Calculated properties

crystal; symmetry; system; method; remark; result; experiment
B2 TiRu; Pm-3m; -; r2SCAN+SOC; -; average volume per atom 14 Å3/atom; volume = 14.42 Å³/atom (diffraction)
H₄NaRb₃; C2, #5; -; r2SCAN; -; ΔE vs. Pmmm order -8.047 meV per atom; -
GeSi₃Ti₂; P2/c, #13; under biaxial strain of +2% in the (001) plane; PET-OMat-S (machine-learned potential); -; average volume per atom 15 Å3/atom; -
Ge₃N₈Si₃; R3, #146; under biaxial strain of -3.6% in the (0001) plane; LDA; -; calculated E_gap 3.2 eV; -
HfO₂; C2/m, #12; -; PBE; -; average volume per atom 15 Å3/atom; HfO2 (P21/c): volume = 11.53 Å³/atom (diffraction)
AlCd₂InO₅; P6₃/mmc, #194; -; r2SCAN; -; effective mass of electrons 0.18 m_0; -
AsGaInP; P3m1, #156; biaxially strained by -2.4% in the (0001) plane, cell otherwise fixed; MACE-MPA-0 (machine-learned potential); without LO-TO splitting; maximum zone-center phonon frequency (no LO-TO splitting) 312 cm⁻¹; -
GeSiTi₂; C2/m, #12; under biaxial strain of -3.6% in the (010) plane; r2SCAN+rVV10; -; calculated E_gap 0.0 eV; -
AlILiP; P6₃mc, #186; biaxially strained by +2% in the (0001) plane, cell otherwise fixed; PBE+D3; doubtful; near-Fermi-level density of states (DOS, window half-width ≈ 0.2 eV) 0.163 states/eV per atom; -
Ca₄O₉V₂; P6₃/m, #176; -; r2SCAN; -; largest local magnetic moment (spin contribution) 0.000 μB; -
Cl₂H₂K₂Sr; P4/mmm, #123; at a pressure of 4 GPa; PBE+D3(BJ); -; average volume per atom 24 Å3/atom; -
O₆Pb₂TiZr; P4/mmm, #123; -; LDA; -; formation energy from the elements -2.7 eV atom⁻¹; -
HfWC2; P4/mmm; -; r2SCAN; -; average volume per atom 11 Å3/atom; -
Ge₅Sn; I-4m2, #119; -; revTPSS; -; formation energy from the elements 0.0 eV atom⁻¹; -
TaCrC2; R-3m; -; PBEsol; without LO-TO splitting; maximum zone-center phonon frequency (no LO-TO splitting) 704 cm⁻¹; -
CoIrRuW; Pmmm, #47; under uniaxial strain of -0.75% in the [100] direction; PBEsol; -; average volume per atom 13 Å3/atom; -
CsNaSe; P4/nmm, #129; -; PBEsol; -; effective mass of electrons 0.32 m_0; -
AgCr₂K₃O₈; P-3m1, #164; using the K₃NaCr₂O₈ cell parameters; PBEsol; -; effective mass of electrons 2.52 m_0; -
Al₃GaPd₄; R3, #146; -; r2SCAN; -; near-Fermi-level density of states (DOS, window half-width ≈ 0.2 eV) 0.234 states/eV per atom; -
CsCl-type NiSi; -; -; PBE; -; average volume per atom 11 Å3/atom; NiSi (Pnma): volume = 12.10 Å³/atom (diffraction)
Mg₃O₅Zn₂; R-3m, #166; -; PBEsol; -; formation energy from the elements -2.2 eV atom⁻¹; -
Ba₂O₆TiZr; P4/mmm, #123; -; PBE; -; average volume per atom 14 Å3/atom; -
CoFeMnNi; P4mm, #99; -; PBEsol; without LO-TO splitting; maximum zone-center phonon frequency (no LO-TO splitting) 293 cm⁻¹; -
AuCu2I3; P3m1; -; PBEsol; -; "a-axis lattice constant 4.289 Å; length of lattice vector c 21.55 Å; density 6.817 g/cc; nearest-neighbor distance averaged over all atoms 2.607 Å; distance from iodine to the closest atom in its first coordination shell 2.576 Å; longest I–neighbour distance in the first coordination sphere 2.780 Å"; -
CFe₂Mo₃; P4₁32, #213; -; PBE; -; net magnetization 0.7 μB per atom; -
CdO₄Zn₃; Amm2, #38; biaxially strained by +1% in the (001) plane, cell otherwise fixed; PBE; -; "nearest-neighbor distance averaged over all atoms 2.039 Å; distance from zinc to the closest atom in its first coordination shell 1.986 Å; longest Zn–neighbour distance in the first coordination sphere 2.077 Å"; -
AlLa₂MnO₆; P4/mmm, #123; at a pressure of 4 GPa; PBE; doubtful; net magnetization 0.4 μB per atom; -
AuNi₅Zn₆; Pmmm, #47; -; PBEsol; -; compression modulus 167 GPa; -
W3NbS8; P-6m2; +3% biaxial strain in the (0001) plane; LDA+SOC; -; calculated E_gap 0.0 eV; -
O₄Sr₂Zr; Pbam, #55; under biaxial strain of +0.5% in the (010) plane; rigid-ion Morse (force field); -; "strain energy 0.401 meV per atom; ⟨σ_∥⟩ (tension positive) 0.830 GPa"; -
LaAlTa2Se8; C2; -; PBE; doubtful: the gap is so narrow that the bands may be inverted; orientationally averaged effective hole mass (harmonic average) 0.280 m_0; -
GaLaNi₂Si; I4mm, #107; -; PET-OMat-S (machine-learned potential); -; "Hill-averaged shear modulus G_H 26.18 GPa; E_VRH 72.32 GPa; elastic stiffness constant C11 158.2 GPa; elastic stiffness constant C12 58.89 GPa; elastic stiffness constant C13 90.28 GPa; elastic stiffness constant C33 116.5 GPa"; -